Computed values

Task: estimate the r2SCAN+U result for NiCoMnF6 (Cmmm).
Answer: formation energy per atom -2.54 eV/atom

Q: What does r2SCAN+rVV10 give for UAsTe (I4/mmm)?
A: The calculated density is 9.50 g cm⁻³, the energy relative to the most stable decomposition products is -53 meV/atom, the energy of cohesion is 4.85 eV/atom and the electronic density of states at the Fermi level N(EF) is 0.73 per eV per atom.
In the lab, UAsTe (I4/mmm) shows a density of 9.836 g/cm³ (UGeTe type, X-ray diffraction).

Task: estimate the r2SCAN result for Na2CoO3 (C2/m).
Answer: calculated density 4.24 g cm⁻³, energy relative to the most stable decomposition products 7 meV/atom and energy of cohesion 4.03 eV/atom

Task: estimate the PBE result for FeCrF6 (R-3).
Answer: calculated density 3.52 g cm⁻³ and energy of cohesion 4.43 eV/atom

Task: estimate the PBE result for SrBiO2I (Cmcm).
Answer: formation energy per atom -1.83 eV/atom

Q: What does PBEsol give for ReB2-type MnB2 (P6_3/mmc)?
A: The magnetization M is 0.00 μ_B/atom.
Experiment gives MnB2 (P6/mmm) a saturation moment per atom of 0.19 μB (per Mn atom, corrected for Mn3B4 impurity).

Q: What does r2SCAN give for LiNiCuGa (F-43m)?
A: The calculated density is 7.05 g cm⁻³, the energy relative to the most stable decomposition products is 37 meV/atom, the energy of cohesion is 3.47 eV/atom and the electronic density of states at the Fermi level N(EF) is 0.40 per eV per atom.

Q: What does HSE06 give for LiScGe2O6 (R3)?
A: The calculated bandgap energy is 4.87 eV.

Task: estimate the r2SCAN result for TaMnSi (Pnma).
Answer: magnetization M 0.69 μ_B/atom

Q: What does PBE give for CsCaGeSe3 (Cm)?
A: The calculated density is 3.93 g cm⁻³, the energy relative to the most stable decomposition products is 11 meV/atom and the energy of cohesion is 3.53 eV/atom.

Q: What does r2SCAN+U give for K3Mo5O15 (P4/mbm)?
A: The formation energy per atom is -2.06 eV/atom.

Q: What does r2SCAN give for TmRhBi (P-62m)?
A: The cell volume per atom is 21.6 Å3/atom.

Q: What does HSE06 give for CsSO3F (Ima2)?
A: The magnetization M is 0.00 μ_B/atom.

Q: What does the learned potential PET-MAD, at its own relaxed structure and not DFT's give for CsCaAlF6 (R-3)?
A: The MLIP-relaxed volume is 15.05 Å3/atom, the ML-potential formation energy E_form is -3.769 eV/atom and the energy relative to competing phases (MLIP) is 60 meV/atom.

Q: What does PBEsol, harmonic give for TaIrBe (P-62m)?
A: The lowest zone-centre optic phonon wavenumber calculated with PBEsol (negative when imaginary) is 97 cm⁻¹, the highest Γ-point phonon frequency without LO-TO splitting (PBEsol) is 637 cm⁻¹, the PBEsol-calculated frequency of the lowest-lying cell-doubling phonon (negative for an unstable mode) is -85 cm⁻¹, the largest imaginary phonon frequency from PBEsol (shown as negative, 0 if none) is -85 cm⁻¹ and the highest phonon frequency calculated with PBEsol is 648 cm⁻¹.

Q: What does r2SCAN+D4 give for Se4O8 (I-4)?
A: The cell volume per atom is 20.6 Å3/atom.
In experiments on Se4O8 (P42/mbc), the volume is 14.65 Å³/atom (173 K, diffraction).

Q: What does r2SCAN give for Mn13Fe4Co3B19 (P1)?
A: The cell volume per atom is 8.3 Å3/atom.

Task: estimate the r2SCAN result for LuGa2 (Imma).
Answer: calculated density 9.18 g cm⁻³, energy relative to the most stable decomposition products -22 meV/atom, energy of cohesion 3.97 eV/atom and electronic density of states at the Fermi level N(EF) 0.43 per eV per atom

Task: estimate the r2SCAN result for Sc3Pd2Au7 (P4/mmm) (non-spin-polarized).
Answer: cell volume per atom 17.6 Å3/atom

Task: estimate the r2SCAN+rVV10 result for Tl2CdSnS4 (I-42m).
Answer: calculated density 6.29 g cm⁻³ and energy of cohesion 3.30 eV/atom

Q: What does r2SCAN give for LiFe5S8 (P-42m)?
A: The magnetization M is 0.36 μ_B/atom.

Task: estimate the r2SCAN result for RbFe(SO4)2 (C2/m).
Answer: calculated density 2.98 g cm⁻³, energy relative to the most stable decomposition products 23 meV/atom and energy of cohesion 4.51 eV/atom

Q: What does r2SCAN+rVV10 give for BaSiO2Cl2 (P6_3/mmc)?
A: The cell volume per atom is 23.0 Å3/atom.

Q: What does r2SCAN+D4 give for PtGeI6 (R-3)?
A: The magnetization M is 0.00 μ_B/atom.

Q: What does PBE give for ErIr3Si2 (Imma)?
A: The formation energy per atom is -0.94 eV/atom.

Q: What does r2SCAN+rVV10 give for CsBiHf2O6 (R3m)?
A: The formation energy per atom is -2.85 eV/atom.

Q: What does HSE06 give for NaLi5YSb3 (P6_3mc)?
A: The formation energy per atom is -0.79 eV/atom.

Q: What does r2SCAN+rVV10 give for AgHgSI (Pmma)?
A: The cell volume per atom is 28.7 Å3/atom.
In the lab, it shows a volume of 29.06 Å³/atom (diffraction).

Q: What does r2SCAN give for LaAgAs2 (P4/nmm)?
A: The calculated bandgap energy is 0.00 eV.
Measurements on LaAgAs2 (Pbcm) find a band gap of 0 eV (a metal, no gap).

Q: What does PBE give for Ti7In2B10 (P-6m2)?
A: The formation energy per atom is -0.89 eV/atom.

Task: estimate the r2SCANh result for KAcTe2 (Fm-3m).
Answer: magnetization M 0.00 μ_B/atom

Q: What does r2SCAN+rVV10 give for SrZn2As2 (P-3m1)?
A: The cell volume per atom is 22.1 Å3/atom.